Computed values

Q: What does DFT (r2SCAN) give for the (11-21) surface of DyRhIn (P-62m) (remark: on the RhIn side of (11−21), nearest to Rh)?
A: The final-state energy for CH4 dissociation onto adjacent sites (r2SCAN) is 0.45 eV.

Task: estimate the DFT (r2SCAN) result for the (102) surface plane of Ac3CBi (Pnma, no. 62).
Answer: specific surface energy 0.6 J/m2

Task: estimate the DFT (r2SCAN) result for the (10-10) surface plane of CeB2 (P6/mmm, no. 191).
Answer: work function φ 2.1 eV

Task: estimate the r²SCAN+rVV10 result for OsGe20Te2 (P-3m1, no. 164).
Answer: formation energy per atom 0.0 eV per atom

Task: estimate the BEEF-vdW, on RPBE's structures result for the (102) surface of Cu3AsTe4 (I-42m) (slab: large).
Answer: adsorption energy ΔE_H calculated with the BEEF-vdW functional 0.07 eV, CO adsorption energy (BEEF-vdW) -0.57 eV and ΔE_H* − ΔE_CO* (BEEF-vdW) 0.64 eV

Task: estimate the DD-RSH-CAM with spin-orbit coupling result for YIn3Se6 (R3, no. 146).
Answer: calculated band gap 1.2 eV

Task: estimate the DFT (PBEsol) result for the (311) surface plane of Ca2Rh6B (Fm-3m, no. 225).
Answer: specific surface energy 1.9 J/m2

Task: estimate the DFT (r2SCAN) result for Zr2IrAl3 (P63/mmc).
Answer: formation energy per atom -0.8 eV per atom

Q: What does DFT (r2SCAN) give for Hf3V2Si3 (P6_3/mcm, no. 193)?
A: The mean energy for a set of vacant lattice sites is 2.74 eV.

Q: What does an estimate of Ce³⁺'s light (PBEsol ΔSCF and a learned potential's force constants, scaled to measurement) give for Ba3Zn2(BO3)3F (Pnma) (remark: in a strongly distorted host)?
A: The est. Ce(III) 5d-to-4f transition energy in emission is 3.12 eV.

Q: What does DFT (r2SCAN) give for YNb3O6 (R-3, no. 148)?
A: The mean atomic volume is 15 Å^3/atom.

Task: estimate the DFT (r2SCAN) result for Bi4Nb10TcTeO36 (P1).
Answer: net magnetization 0.0 μ_B/atom

Task: estimate the r²SCAN+rVV10 result for LiInSeS (P-3m1, no. 164).
Answer: net magnetization 0.0 μ_B/atom

Task: estimate the hybrid DFT (HSE06) result for Sr2Ca3V3O13 (P-6, no. 174).
Answer: calculated band gap 3.8 eV

Q: What does DFT (r2SCAN) give for CaY2Hf3Te3 (I4/mmm, no. 139)?
A: The incompressibility is 67 GPa.

Task: estimate the r²SCAN+rVV10 result for Bi4Si3S12 (I-43d).
Answer: theoretical density 4.64 g/cm³, decomposition energy ΔEd (compound minus competing phases) 137 meV/atom and E_coh 3.68 eV per atom

Task: estimate the DFT (r2SCAN) result for N_i in ScMg2Si2 (P4/mbm, no. 127).
Answer: binding energy of an extra nitrogen atom to the host lattice 2.09 eV, ΔV_rel(N_i) 1.9 Å3 and change in total magnetic moment of the cell on adding one N atom 0.00 μB

Q: What does DFT (r2SCAN) give for the (0001) surface plane of SrZr2CN2 (P-3m1, no. 164)?
A: The specific surface energy is 1.6 J/m2.

Q: What does hybrid DFT (HSE06) give for Tl3VO4 (I-42m, no. 121)?
A: The calculated band gap is 1.9 eV.

Task: estimate the r²SCAN0 result for Lu6Sc5AlO18 (Cm, no. 8).
Answer: formation energy per atom -3.8 eV per atom

Q: What does DFT (r2SCAN) give for Mn3FeOs4 (Im-3m)?
A: The formation energy per atom is 0.0 eV per atom.

Q: What does the study of doping limits (r²SCAN+rVV10, against HSE06's band edges) give for Ga2SiS2 (P-3m1, no. 164)?
A: The p-type doping limit above the VBM is -0.64 eV and the EC − EF at the n-type doping limit is -0.13 eV.

Q: What does r²SCAN+rVV10 give for MgHf (P-6m2, no. 187)?
A: The shear elastic modulus is 35 GPa and the Young's modulus of elasticity is 89 GPa.

Task: estimate the hybrid DFT (HSE06) result for Lu4Sc4GaAl7O24 (P-1, no. 2).
Answer: ε(0) 18

Task: estimate the DFT (r2SCAN) result for PdCu47Ge6 (P-6).
Answer: shear elastic modulus 46 GPa and Young's modulus of elasticity 127 GPa

Q: What does DFT (PBEsol) give for the (01-11) surface plane of ZrTiTc (P3m1, no. 156)?
A: The specific surface energy is 2.0 J/m2.

Q: What does hybrid DFT (HSE06) give for BaSrLaAlO5 (P4/nmm, no. 129)?
A: The formation energy per atom is -3.1 eV per atom.

Task: estimate the r²SCAN+rVV10 result for the (001) surface of KTcO4 (Pbcn).
Answer: specific surface energy 0.2 J/m2

Q: What does the study of doping limits (r²SCAN+rVV10, against HSE06's band edges) give for K2GeTeS2 (C2/m, no. 12)?
A: The EC − EF at the n-type doping limit is 0.40 eV.

Task: estimate the r²SCAN+rVV10 result for GdAg12Cd5AlSn5Te12Se12 (C2, no. 5).
Answer: mean atomic volume 30 Å^3/atom

Task: estimate the r²SCAN+rVV10 result for CsHfTa16Bi2 (P4mm, no. 99).
Answer: incompressibility 122 GPa

Task: estimate the DFT (r2SCAN) result for the (10-12) surface plane of K2F (P6_3/mmc, no. 194).
Answer: work function φ 2.3 eV